Formula & Symmetry & Case & Method & Remark & Result & expt. \\
\hline
AuFeV2 & P4/mmm & - & PET-OMat-S (machine-learned potential) & - & bulk elastic modulus 162 GPa & - \\
BaO6SrTi2 & I4mm & under biaxial strain of +1% in the (100) plane & PET-OMat-S (machine-learned potential) & - & E_strained − E_unstrained 1.812 meV atom⁻¹; average of the two in-plane principal stresses (tension taken as positive) 2.211 GPa & - \\
LiAgF2 & R-3m & -3% uniaxial strain along [1-100] & PBE0@PBE & - & calculated minimum direct band gap 5.622 eV & - \\
In5GaN6 & Pm & - & PET-OMat-S (machine-learned potential) & - & formation enthalpy -0.03 eV/atom & - \\
Ba2NbPbO6 & P4/mmm & - & SCAN & doubtful: it includes the strain energy of another functional's geometry & formation enthalpy -2.62 eV/atom & - \\
OSZr & I-4m2 & - & r2SCAN+rVV10 & - & calculated VBM–CBM gap 0.59 eV & - \\
TaTiAl2 & I4/mmm & - & PBE & - & N(E) within ~0.2 eV of EF 0.636 states/eV per atom; average Fermi velocity 3.863 10⁵ m/s & - \\
L11 CuNi & R-3m & - & revPBE & doubtful & N(E) within ~0.2 eV of EF 0.909 states/eV per atom; electron spin polarization in an energy window around EF -19.07 % & - \\
HfSiC2 & Cm & - & PBEsol & - & minimum first-shell distance around Hf 2.104 angstrom; first-shell Hf bond distance (max.) 2.222 angstrom & - \\
BiLi2NbO6 & R-3 & pressure: 8 GPa & PET-OMat-S (machine-learned potential) & - & volume 11.0 A^3/atom & - \\
Ge3PtSe2Te2 & C2/m & - & MACE-MPA-0 (machine-learned potential) & - & volume 23.4 A^3/atom & - \\
Al2SeS & P-6m2 & -2.25% biaxial strain in the (0001) plane, other dimensions held & PBE+D3(BJ) & - & E_strained − E_unstrained 9.772 meV atom⁻¹; average of the two in-plane principal stresses (tension taken as positive) -3.146 GPa & - \\
GaInO3 & R32 & - & HSE06@PBE & - & calculated minimum direct band gap 3.349 eV & GaInO3 (β-Ga2O3 type, C2/m): band gap 3.3 eV (approximate) \\
YScAl4N6 & Cm & -0.75% biaxial strain in the (001) plane & r2SCAN & - & CBM effective mass 0.46 m0 & - \\
O9Pb3SnTi2 & Cm & +1.5% (001) biaxial strain, out-of-plane dimension fixed & PBE & - & mean nearest-neighbour (NN) spacing 2.026 angstrom; minimum first-shell distance around O 1.726 angstrom; first-shell O bond distance (max.) 2.093 angstrom & - \\
HgO4S & F-43m & - & SevenNet-l3i5 (machine-learned potential) & doubtful: the cell is unstable against strain in DFT & elastic stiffness coefficient c11 30.57 GPa; elastic stiffness coefficient c12 31.50 GPa; elastic stiffness coefficient c44 -6.83 GPa & - \\
SSe3Sn6Te2 & C2/m & - & LDA & - & volume 26.8 A^3/atom & - \\
FeP2S6V & C2 & under biaxial strain of -1% in the (001) plane & r2SCAN+rVV10 & doubtful: it includes the strain energy of another functional's geometry & E_strained − E_unstrained -0.652 meV atom⁻¹ & - \\
CeO & Fm-3m & - & PBEsol & doubtful & N(E) within ~0.2 eV of EF 1.254 states/eV per atom & - \\
ordered Mg0.5Hg0.5F2 & Cmmm & - & PBE & without LO-TO splitting & highest phonon wavenumber at q = 0 (without LO–TO splitting) 456 1/cm & - \\
PbCrO2 & P4/mmm & - & PBEsol+U & - & calculated VBM–CBM gap 0.90 eV & - \\
O4SnZr & Cmmm & - & PBEsol & - & volume 12.4 A^3/atom & - \\
S5SeSn6 & P-3m1 & - & PBEsol & - & volume 24.1 A^3/atom & - \\
tetragonal CaO3Ti & - & under biaxial strain of +2% in the (001) plane & PET-MAD-S 1.6 (machine-learned potential) & - & volume 11.5 A^3/atom & unstrained CaO3Ti (I4/mcm): volume 11.76 Å³/atom (298 K, diffraction) \\